{"formula": "CdZnSnSe4", "sg": "I-4", "xc": "DFT-HSE06", "unit-cell parameter a [Å]": 5.853, "unit-cell edge length c [Å]": 11.33, "D_calc [g/cm³]": 5.239, "average distance from each atom to its closest neighbor [Å]": 2.518}
{"formula": "ZnInGeN3", "sg": "Cc", "xc": "DFT-HSE06", "unit-cell parameter a [Å]": 9.945, "lattice constant b [Å]": 5.744, "unit-cell edge length c [Å]": 5.312, "D_calc [g/cm³]": 6.454, "average distance from each atom to its closest neighbor [Å]": 1.920, "angle between the a and c axes of the conventional cell [°]": 90.08}
{"formula": "Nb3Cr3C2N4", "sg": "P3m1", "xc": "DFT-r2SCAN", "unit-cell parameter a [Å]": 3.059, "unit-cell edge length c [Å]": 14.80, "D_calc [g/cm³]": 7.126, "average distance from each atom to its closest neighbor [Å]": 2.113}
{"formula": "Cs2SnPbSe6", "sg": "P1", "case": "(001) in-plane biaxial strain of +2%", "xc": "DFT-r2SCAN", "unit-cell parameter a [Å]": 7.427, "lattice constant b [Å]": 7.704, "unit-cell edge length c [Å]": 8.093, "D_calc [g/cm³]": 4.726, "average distance from each atom to its closest neighbor [Å]": 2.778, "shortest center-to-vertex distance in the Se coordination polyhedron [Å]": 2.389}
{"formula": "PbCdSn2Se4", "sg": "P2/m", "xc": "DFT-r2SCAN", "unit-cell parameter a [Å]": 7.308, "lattice constant b [Å]": 4.235, "unit-cell edge length c [Å]": 7.349, "D_calc [g/cm³]": 6.763, "average distance from each atom to its closest neighbor [Å]": 2.961}
{"formula": "Sc3Hf2ZrRu3Ir3", "sg": "Imm2", "xc": "DFT-r2SCAN", "unit-cell parameter a [Å]": 4.569, "lattice constant b [Å]": 13.70, "unit-cell edge length c [Å]": 6.449, "D_calc [g/cm³]": 12.04, "average distance from each atom to its closest neighbor [Å]": 2.786, "shortest center-to-vertex distance in the Sc coordination polyhedron [Å]": 2.780}
{"formula": "FeCoB2", "sg": "Amm2", "case": "(100) in-plane biaxial strain of +2%", "xc": "DFT-PBEsol", "unit-cell parameter a [Å]": 2.937, "lattice constant b [Å]": 2.887, "unit-cell edge length c [Å]": 7.401, "D_calc [g/cm³]": 7.217, "average distance from each atom to its closest neighbor [Å]": 1.969, "shortest center-to-vertex distance in the Co coordination polyhedron [Å]": 2.113}
{"formula": "Ta3Nb3W4Mo4", "sg": "Cmmm", "xc": "DFT-r2SCAN", "unit-cell parameter a [Å]": 4.589, "lattice constant b [Å]": 31.64, "unit-cell edge length c [Å]": 3.202, "D_calc [g/cm³]": 13.86, "average distance from each atom to its closest neighbor [Å]": 2.727}
{"formula": "Pt3TiTeSe7", "sg": "Cm", "xc": "r2SCAN+D3(BJ)", "unit-cell parameter a [Å]": 11.62, "lattice constant b [Å]": 7.389, "unit-cell edge length c [Å]": 8.437, "D_calc [g/cm³]": 8.047, "average distance from each atom to its closest neighbor [Å]": 2.496, "angle between the a and c axes of the conventional cell [°]": 131.5}
{"formula": "RbCo3O6", "sg": "C2/m", "xc": "DFT-PBEsol", "unit-cell parameter a [Å]": 4.838, "lattice constant b [Å]": 8.378, "unit-cell edge length c [Å]": 6.755, "D_calc [g/cm³]": 4.472, "average distance from each atom to its closest neighbor [Å]": 1.963, "angle between the a and c axes of the conventional cell [°]": 103.7}
{"formula": "Ru3PtAl4", "sg": "R-3m", "case": "(0001) in-plane biaxial strain of +1.5%", "xc": "DFT-r2SCAN", "unit-cell parameter a [Å]": 4.291, "unit-cell edge length c [Å]": 20.54, "D_calc [g/cm³]": 9.220, "average distance from each atom to its closest neighbor [Å]": 2.549, "shortest center-to-vertex distance in the Ru coordination polyhedron [Å]": 2.507, "longest Ru bond length in the first coordination shell [Å]": 3.043}
{"formula": "MgCuAgZn6", "sg": "Cm", "xc": "DFT-r2SCAN", "unit-cell parameter a [Å]": 8.673, "lattice constant b [Å]": 3.920, "unit-cell edge length c [Å]": 8.170, "D_calc [g/cm³]": 7.439, "average distance from each atom to its closest neighbor [Å]": 2.653, "angle between the a and c axes of the conventional cell [°]": 109.1}
{"formula": "Ce2O2Cl5", "sg": "Cmmm", "xc": "DFT-PBEsol", "unit-cell parameter a [Å]": 8.336, "lattice constant b [Å]": 13.70, "unit-cell edge length c [Å]": 4.116, "D_calc [g/cm³]": 3.459, "average distance from each atom to its closest neighbor [Å]": 2.449}
{"formula": "lead zirconate", "sg": "Amm2", "case": "+0.75% [001] uniaxial strain", "xc": "DFT-HSE06", "unit-cell parameter a [Å]": 4.122, "lattice constant b [Å]": 5.866, "unit-cell edge length c [Å]": 6.059, "D_calc [g/cm³]": 7.854, "average distance from each atom to its closest neighbor [Å]": 2.090, "shortest center-to-vertex distance in the Zr coordination polyhedron [Å]": 2.011, "experiment": "PbZrO3 (Amm2): a = 4.134, b = 5.89, c = 5.897 Å (diffraction, on the paper's own axes); unstrained PbZrO3 (Pbam): density = 8.3 g/cm³"}
{"formula": "FeMnPt3Ni", "sg": "P4mm", "case": "at 2 GPa", "xc": "DFT-PBEsol", "remark": "not the ground state", "unit-cell parameter a [Å]": 2.701, "unit-cell edge length c [Å]": 10.90, "D_calc [g/cm³]": 15.76, "average distance from each atom to its closest neighbor [Å]": 2.626, "shortest center-to-vertex distance in the Fe coordination polyhedron [Å]": 2.625, "longest Fe bond length in the first coordination shell [Å]": 2.701}
{"formula": "gamma-nickel orthosilicate", "case": "-0.5% [111] uniaxial strain", "xc": "DFT-HSE06", "unit-cell parameter a [Å]": 8.043, "D_calc [g/cm³]": 5.348, "average distance from each atom to its closest neighbor [Å]": 1.770, "shortest center-to-vertex distance in the Si coordination polyhedron [Å]": 1.654, "longest Si bond length in the first coordination shell [Å]": 1.655, "strain averaged over the two transverse directions [%]": 0.150, "experiment": "Ni2SiO4 (spinel, Fd-3m): a = 8.02 Å (high-pressure form); unstrained Ni2SiO4 (spinel, Fd-3m): density = 5.35 g/cm³"}
{"formula": "C5H6N2O5", "sg": "P-1", "case": "(001) in-plane biaxial strain of +1.2%", "xc": "r2SCAN+D3(BJ)", "unit-cell parameter a [Å]": 5.867, "lattice constant b [Å]": 6.706, "unit-cell edge length c [Å]": 9.337, "D_calc [g/cm³]": 1.768, "average distance from each atom to its closest neighbor [Å]": 1.112, "shortest center-to-vertex distance in the C coordination polyhedron [Å]": 1.078, "experiment": "C5H6N2O5 (P-1): a = 5.899, b = 6.929, c = 9.592 Å (single crystal, 298 K, single-crystal X-ray diffraction, on the paper's own axes)"}
{"formula": "ordered In0.25Ga0.75Sb0.5As0.5", "sg": "P3m1", "xc": "DFT-r2SCAN", "unit-cell parameter a [Å]": 4.237, "unit-cell edge length c [Å]": 14.05, "D_calc [g/cm³]": 5.454, "average distance from each atom to its closest neighbor [Å]": 2.572, "shortest center-to-vertex distance in the Sb coordination polyhedron [Å]": 2.617, "longest Sb bond length in the first coordination shell [Å]": 2.733}
{"formula": "Ni5Al6", "sg": "Immm", "case": "(001) in-plane biaxial strain of +1%", "xc": "DFT-r2SCAN", "unit-cell parameter a [Å]": 4.039, "lattice constant b [Å]": 5.818, "unit-cell edge length c [Å]": 11.85, "D_calc [g/cm³]": 5.430, "average distance from each atom to its closest neighbor [Å]": 2.454, "shortest center-to-vertex distance in the Ni coordination polyhedron [Å]": 2.432}
{"formula": "TiCrP", "sg": "P-62m", "case": "(0001) in-plane biaxial strain of +1.6%", "xc": "DFT-r2SCAN", "unit-cell parameter a [Å]": 6.480, "unit-cell edge length c [Å]": 3.188, "D_calc [g/cm³]": 5.622, "average distance from each atom to its closest neighbor [Å]": 2.411, "shortest center-to-vertex distance in the Cr coordination polyhedron [Å]": 2.294, "longest Cr bond length in the first coordination shell [Å]": 2.857, "experiment": "unstrained TiCrP (P-62m): a = 6.4, c = 3.29 Å (diffraction)"}
{"formula": "Co4Pt", "sg": "I4/m", "case": "spins parallel", "xc": "DFT-PBEsol", "unit-cell parameter a [Å]": 5.650, "unit-cell edge length c [Å]": 3.576, "D_calc [g/cm³]": 12.53, "average distance from each atom to its closest neighbor [Å]": 2.447}
{"formula": "Cu2NCl", "sg": "P-6m2", "xc": "rev-vdW-DF2", "unit-cell parameter a [Å]": 3.449, "unit-cell edge length c [Å]": 18.43, "D_calc [g/cm³]": 4.632, "average distance from each atom to its closest neighbor [Å]": 2.031}
{"formula": "C14H8O2", "sg": "P21/c", "case": "at a pressure of 1 GPa", "xc": "HSE06+D3", "unit-cell parameter a [Å]": 7.667, "lattice constant b [Å]": 3.791, "unit-cell edge length c [Å]": 15.46, "D_calc [g/cm³]": 1.575, "average distance from each atom to its closest neighbor [Å]": 1.156, "shortest center-to-vertex distance in the O coordination polyhedron [Å]": 1.224}
{"formula": "V8Au", "sg": "I4/mmm", "case": "-1% [001] uniaxial strain", "xc": "DFT-r2SCAN", "unit-cell parameter a [Å]": 8.959, "unit-cell edge length c [Å]": 3.060, "D_calc [g/cm³]": 8.173, "average distance from each atom to its closest neighbor [Å]": 2.537, "shortest center-to-vertex distance in the Au coordination polyhedron [Å]": 2.688, "longest Au bond length in the first coordination shell [Å]": 3.060}